CoAl3 (P63/mmc), (0001) surface, 15.0 Å film by rVV10 → N(E) within ~0.2 eV of E_F 0.513 states/eV per atom
YBa2S3, thin (010)-oriented layer, about 13 Å thick (on the ordered crystal's own axes) by PBEsol → electron work function 2.58 eV
PtNa2Te2 (Cmc21, orthorhombic), (1 0 0) slab, 7.8 Å film by r2SCAN → CBM depth below vacuum 3.35 eV
CoFrF3 (P63/mmc, hexagonal), copper substitutional on cobalt (CuCo), 1 in 6 by r2SCAN → total spin magnetic moment of the cell 16 Bohr magnetons
Zn3Pd (Pm-3m, cubic), (1 1 1) slab, 8.8 Å film by HSE06 → electron work function 4.68 eV
La2Se3 (lanthanum sesquiselenide) (R-3c, rhombohedral) by HSE06 → volume 33.4 Å3/atom
Au2Nb3 (I4/mmm, tetragonal), platinum substitutional on gold (PtAu), 1 in 10 by rev-vdW-DF2 → N(E) within ~0.4 eV of E_F 0.702 states/eV per atom
KRbCl2 (Fm-3m, cubic) by r2SCAN → formation energy per atom -2.18 eV atom⁻¹
NbS2H (R3m, rhombohedral), freestanding sheet, 2 layers by LDA → ionization potential (IP) 6.42 eV
LaBiO3 (P21/c) by LDA → calculated largest eigenvalue gap in the neighborhood of the Fermi level 1.804 eV, calculated gap between the highest occupied and lowest unoccupied levels 1.804 eV
S (sulphur) (P32, trigonal), magnesium at a substitutional site (MgS) (site 1 of 2), 1 in 27 by r²SCAN+D3(BJ) → a-axis length 7.597 Å, unit cell dimension c 4.320 Å, ⟨d⟩ from the doped site to its 2 NNs 2.433 Å, change in cell volume per atom 0.087 %
In4Se3S, freestanding sheet by PBEsol (remark: doubtful) → CBM depth below vacuum 4.40 eV
TiV2O5 (Cmcm, orthorhombic), (0 0 1) slab, 4.9 Å film by HISS → net magnetic moment μ 0.50 μ_B/atom
FeMg2O4 (I41/amd, tetragonal), neutral oxygen vacancy (VO), 28-atom cell, from the pure elements by PBEsol → E_f 2.18 eV
Rb2GeClBr3 (Immm, orthorhombic), (1 0 0) slab, 12.9 Å film by HSE06 → calculated energy band gap 2.14 eV
GaAuS2 (R-3m, rhombohedral), (11-20) slab, 5.4 Å film by HSE06 (remark: doubtful: the cell's symmetry or starting geometry may have kept it from a lower structure) → calculated minimum direct band gap 2.362 eV
In2B2PAs3 (Cm, monoclinic) by r2SCAN → volume 19.7 Å3/atom
PtGeS (Pca21, orthorhombic), (1 0 0) slab, 11.7 Å film by LDA → ionization potential (IP) 5.18 eV
Ag2Pd5Te (I4mm, tetragonal) by r2SCAN → N(E) within ~0.4 eV of E_F 0.422 states/eV per atom
orthorhombic zinc germanium dinitride by GW (G0W0@r²SCAN) → calculated energy band gap 3.29 eV; vs measured: band gap = 3.4 eV (beta-NaFeO2-type orthorhombic, powder, UV-vis diffuse reflectance)
ZnMg2O3, thin (001)-oriented layer, about 13 Å thick ({100} on the underlying cubic axes), with Cu for the outermost Zn by HSE06 (remark: doubtful: this k-mesh is coarse for a metal) → electron work function 5.66 eV
UO2F2, Se substituting for F in a sheet, 1 in 14 by HSE06 → calculated largest eigenvalue gap in the neighborhood of the Fermi level 1.760 eV, calculated gap between the highest occupied and lowest unoccupied levels 1.751 eV, total spin magnetic moment of the cell 1 Bohr magnetons, largest atomic spin magnetic moment 0.530 Bohr magnetons
ZnCdO2 (P-4m2, tetragonal), neutral oxygen vacancy (VO) (next to 4 Cd), 32-atom cell, from the pure elements by PBEsol → E_f 2.23 eV
Ga3In2PSb4 (Cm, monoclinic), neutral indium vacancy (VIn) (site 1 of 2), 30-atom cell by r²SCANh (remark: doubtful: the moment doesn't fit the electron count, so bands are partly filled on this k-mesh) → total spin magnetic moment of the cell 1.5 Bohr magnetons, largest atomic spin magnetic moment 0.103 Bohr magnetons
SnGeSSe (Pmmn, orthorhombic), (1 0 0) slab, 4.0 Å film by HISS → calculated minimum direct band gap 2.260 eV
Nb3TaC2N2 (P-6m2, hexagonal), neutral niobium vacancy (VNb) (next to 6 N), 32-atom cell by PBEsol+DMFT → maximum PM-phase persistent d-shell moment 0.082 Bohr magnetons, largest instantaneous d-shell moment m_inst 1.627 Bohr magnetons
AlGaCu2O4 (Pmma, orthorhombic), neutral gallium-on-copper antisite defect (GaCu) (site 2 of 2), 32-atom cell, from the pure elements by HSE06 (remark: doubtful: it includes the strain energy of another functional's geometry) → E_f 0.87 eV
CuPt3 (R-3m, rhombohedral) by PBEsol → N(E) within ~0.2 eV of E_F 1.237 states/eV per atom, mean magnitude of the group velocity on the Fermi surface 3.985 10⁵ m/s
GaRhCaSr (R3m, rhombohedral) by PET-OMAD-S (machine-learned potential) → minimum optical phonon frequency ω_min at the Γ point (imaginary modes negative) 84.05 cm-1
Rh6Ti2B (Fm-3m, cubic), (1 1 1) slab, 4.5 Å film by HISS → calculated energy band gap 0.00 eV
In3Rh2La3 (P-62m, hexagonal) by vdW-DF3-opt1 → N(E) within ~0.4 eV of E_F 0.728 states/eV per atom
Cd3Zn2S2Se3 (R3m), (11-20) surface, 8.2 Å film by optPBE-vdW → calculated energy band gap 1.59 eV